HfNbN2 (P-6m2), on the lattice of HfZrN2; SCAN; DOS near E_F (about ±0.2 eV) 0.466 states/eV per atom
ordered Sc₀.₈Al₀.₂N (R3̄m), biaxial ε_∥ = -2.4%, (0001) plane; PBE (remark: doubtful: the gap is so narrow that the bands may be crossed or inverted); calculated E_g^dir 1.067 eV
Mo4S5Se3 (P3m1); r2SCAN+rVV10; calculated E_g^dir 0.910 eV
MoSeTe (P-6m2); LDA (remark: doubtful: it includes the strain energy of another functional's geometry); ΔE_f -0.47 eV/atom
CV₂ (P3̄m1), biaxial ε_∥ = +2.25%, (0001) plane; GFN1-xTB (tight binding); elastic strain energy 10.28 meV/atom; ⟨σ_∥⟩ (tension positive) 5.825 GPa
barium manganite (P6₃mc); SCAN; net magnetization 0.60 μ_B/atom
W₂Mo₂Ru₃Rh (Pm), uniaxial strain ∥ [100]: -2.4%; PET-OMat-S (machine-learned potential); elastic strain energy 6.325 meV/atom; uniaxial stress (+ tensile, − compressive) -5.703 GPa
Pu2C3-type lanthanum sesquicarbide, uniaxial strain ∥ [111]: -0.5%; PBE (remark: doubtful: the cells may differ in a second way, such as a distortion that only some of them made, so their differences needn't come from the stated change); lattice parameter a 8.828 angstrom; density 6.061 g/cm^3; average nearest-neighbor distance 1.874 angstrom; average Poisson strain 0.423 %; vs experiment: unstrained La2C3 (I-43d): density = 6.078 g/cm³ (X-ray); unstrained La2C3 (Pu2C3 type, I-43d): a = 8.818 Å
TiAg (Pm3̄m); EAM (force field); V/N 17.9 A^3/atom; vs experiment: TiAg (P4/mmm): volume = 17.17 Å³/atom (diffraction)
Au₂In₃Sb (R3m); PET-OMAD-S (machine-learned potential); lowest zone-center optical phonon frequency (negative if imaginary) 22.29 1/cm
InGa₃Al₂P₂As₄ (P1), uniaxial strain ∥ [100]: +2%; PBEsol; orientationally averaged effective hole mass (harmonic average) 0.163 m0; elastic strain energy 3.003 meV/atom; uniaxial stress (+ tensile, − compressive) 2.128 GPa
ZrMoN₂ (P6̄m2), +1% biaxial strain in (0001), no Poisson relaxation; PBE; DOS near E_F (about ±0.2 eV) 0.540 states/eV per atom; ⟨v_F⟩ 2.669 10⁵ m/s
Hf₃Mo₃CN₅ (P3m1); revTPSS (remark: doubtful: it includes the strain energy of another functional's geometry); ΔE_f -0.94 eV/atom
sodium nitrate (R32); HSE06; calculated band-gap energy 4.86 eV
ordered In₀.₅Al₀.₅N (Pmn2₁), P = 4.5 GPa; revPBE; calculated band-gap energy 1.12 eV; vs experiment: In0.5Al0.5N (alloy, wurtzite, P63mc): optical gap = 2.56 eV (film, sputtered on sapphire, degenerate n-type 10^20-10^21 cm-3, Burstein-Moss shifted)
Cs₂PbSnI₆ (Pmc2₁), +1.5% biaxial strain in (001), no Poisson relaxation; HSE06@PBE; calculated band-gap energy 2.68 eV; vs experiment: CsPb0.5Sn0.5I3 (alloy, Pnma): band gap = 1.34 eV (film, optical absorption)